First-principles data

Crystal; Symmetry; System; measured; Theory; Remark; Result
manganese(II) telluride; Fm-3m; -; MnTe (P63/mmc): ordered moment 4.62 μB (for Mn, at 2 K, by neutron diffraction, on a single crystal); HSEsol; not the ground state; largest local magnetic moment (spin contribution) 4.476 μ_B
cesium manganese iodide; P63/mmc; +3% (0001) biaxial strain, out-of-plane dimension fixed; unstrained CsMnI3 (P63/mmc): ordered moment 3.7 μB (for Mn, at a low temperature, by neutron scattering); PBE; -; "largest local magnetic moment (spin contribution) 4.233 μ_B; strain energy 4.353 meV/atom; mean in-plane normal stress in the tension-positive convention 0.555 GPa"